{"formula": "Ir6CrTa", "sg": "P4/mmm", "xc": "MACE-MPA-0 (machine-learned potential)", "volume per atom [Å3/atom]": 15}
{"formula": "KSrSb", "sg": "P63/mmc", "xc": "HSE12", "volume per atom [Å3/atom]": 35}
{"formula": "Cu2PbSr3O6", "sg": "P-1", "case": "P-1 ordered phase, 39% dissimilar pairs", "xc": "GGA-PBEsol", "volume per atom [Å3/atom]": 14}
{"formula": "Ba4SbTe2I", "sg": "Cmme", "xc": "r²SCAN", "volume per atom [Å3/atom]": 45}
{"formula": "Al4FeCo3", "sg": "P4/mmm", "xc": "GGA-PBEsol", "volume per atom [Å3/atom]": 11}
{"formula": "Fe3Cr", "sg": "P4/mmm", "xc": "BLYP", "remark": "doubtful", "volume per atom [Å3/atom]": 12}
{"formula": "NdLiSe2", "sg": "R-3m", "xc": "SevenNet-0 (machine-learned potential)", "volume per atom [Å3/atom]": 25}
{"formula": "ZnCo", "sg": "P4/mmm", "xc": "MS-PBEl", "remark": "doubtful: it relaxed to a cell whose proportions differ from the given one's by over 8%", "volume per atom [Å3/atom]": 12}
{"formula": "tin(IV) sulfide (SnS2)", "sg": "P21/c", "xc": "PET-OMAD-S (machine-learned potential)", "volume per atom [Å3/atom]": 28}
{"formula": "In2Mg2S3Te2", "sg": "P-3m1", "xc": "r2SCAN+D3(BJ)", "volume per atom [Å3/atom]": 26}
{"formula": "Co4CdMg2O7", "sg": "R3m", "xc": "r²SCAN", "volume per atom [Å3/atom]": 12}
{"formula": "W2SrSe6", "sg": "C2/m", "xc": "r²SCAN", "volume per atom [Å3/atom]": 27}
{"formula": "PdZr", "sg": "P4/nmm", "xc": "HSE", "volume per atom [Å3/atom]": 19}
{"formula": "ordered ZnSe0.25Te0.5S0.25", "sg": "Cm", "case": "-0.8% uniaxial strain parallel to [001]", "xc": "r²SCAN", "volume per atom [Å3/atom]": 25}
{"formula": "CuIr", "sg": "I41/amd", "xc": "SevenNet-0 (machine-learned potential)", "volume per atom [Å3/atom]": 13}
{"formula": "chromium dinitride (CrN2)", "sg": "P-6m2", "xc": "DFT-LDA", "volume per atom [Å3/atom]": 7}
{"formula": "Ag6CaGe2", "sg": "P4/mmm", "xc": "r²SCAN", "volume per atom [Å3/atom]": 19}
{"formula": "cassiterite (stannic oxide)", "xc": "GGA-PBEsol", "volume per atom [Å3/atom]": 12, "experimental value": "volume = 11.91 Å³/atom (diffraction)"}
{"formula": "sulphur (S)", "sg": "I4/mmm", "xc": "optB88-vdW", "volume per atom [Å3/atom]": 23, "experimental value": "S (Fddd): volume = 25.32 Å³/atom (diffraction)"}
{"formula": "SrCsH3", "sg": "Pm-3m", "xc": "GGA-PBEsol", "volume per atom [Å3/atom]": 22}
{"formula": "zirconium mononitride (ZrN)", "sg": "P-62m", "xc": "GGA-PBEsol", "volume per atom [Å3/atom]": 13, "experimental value": "ZrN (Fm-3m): volume = 11.99 Å³/atom (diffraction)"}
{"formula": "NbCo3Ge2", "sg": "P63/mmc", "xc": "MACE-MPA-0 (machine-learned potential)", "volume per atom [Å3/atom]": 13}
{"formula": "tantalum phosphide (TaP)", "sg": "I41md", "case": "-2% uniaxial strain parallel to [001]", "xc": "Hartree-Fock+SOC", "volume per atom [Å3/atom]": 16}
{"formula": "La2MgSiSe6", "sg": "R-3", "xc": "HSE", "volume per atom [Å3/atom]": 24}
{"formula": "Ba3CaS4", "sg": "Pmma", "xc": "GGA-PBEsol", "volume per atom [Å3/atom]": 30}
{"formula": "ordered Sn0.4Ge0.6Se0.4Te0.6", "sg": "Imm2", "case": "-1.5% uniaxial strain parallel to [001]", "xc": "GGA-PBEsol", "volume per atom [Å3/atom]": 26}
{"formula": "Sn2Ta2O7", "sg": "C2/m", "xc": "r²SCAN", "volume per atom [Å3/atom]": 14, "experimental value": "Sn2Ta2O7 (Fd-3m): volume = 13.08 Å³/atom (diffraction)"}
{"formula": "Al2Rh4FeMg", "sg": "P4/mmm", "xc": "r²SCAN", "volume per atom [Å3/atom]": 14}
{"formula": "litharge (lead monoxide)", "xc": "r2SCAN+rVV10", "volume per atom [Å3/atom]": 20, "experimental value": "volume = 19.65 Å³/atom (30 K, diffraction)"}
{"formula": "SnLa2O2", "sg": "I4/mmm", "xc": "GGA-PBEsol", "volume per atom [Å3/atom]": 23}
{"formula": "HfAl2F8", "sg": "C2/m", "case": "-1% biaxial strain in the (010) plane", "xc": "r²SCAN", "volume per atom [Å3/atom]": 13}
{"formula": "V2ZnO4", "sg": "I41/amd", "case": "at a pressure of 4 GPa", "xc": "GGA-PBEsol", "volume per atom [Å3/atom]": 10, "experimental value": "V2ZnO4 (Fd-3m) at ambient pressure: volume = 10.62 Å³/atom (diffraction)"}